Calculated properties

* ZnCN2 (I-42d): r2SCAN+rVV10 ΔH_f -0.2 eV/atom
* SrBe3O4 (P-62c): DFT-PBE ΔH_f -2.7 eV/atom
* MnGeO4 (Cmmm): r2SCAN+U ΔH_f -1.9 eV/atom
* CoMn3B4 (Pm, No. 6): DFT-PBE ΔH_f -0.4 eV/atom
* TiAlFeO5 (Cmc21, No. 36): r2SCAN+U ΔH_f -2.8 eV/atom
* MgCr2O7 (magnesium dichromate) (C2, No. 5): DFT-r2SCAN ΔH_f -2.0 eV/atom
* ZnZr3 (Pm-3m, No. 221): DFT (LDA) ΔH_f -0.2 eV/atom
* MoBa2F6 (Cmce, No. 64): r2SCAN+U ΔH_f -3.6 eV/atom
* MgFeO2(OH)2 (P1): r2SCAN+rVV10 ΔH_f -1.7 eV/atom
* Ti3Mn2LiO8 (C2/m, No. 12): r2SCAN+U ΔH_f -2.8 eV/atom
* Nb3B4 (Immm, No. 71): DFT-PBE ΔH_f -0.8 eV/atom
* Na3NbO4 (sodium orthoniobate) (Fmm2, No. 42): DFT-r2SCAN ΔH_f -2.4 eV/atom
* LiInSi2O6 (C2/c): DFT-HSE06 ΔH_f -2.5 eV/atom
* B2 germanium telluride: r2SCAN+D4 ΔH_f 0.4 eV/atom; vs observed: GeTe (R3m): formation enthalpy -0.257 eV per atom (at 298 K)
* RhCoFe2 (Fm-3m, No. 225): DFT-r2SCAN ΔH_f -0.2 eV/atom
* TeSe2 (P-3m1, No. 164): r2SCAN+rVV10 ΔH_f 0.0 eV/atom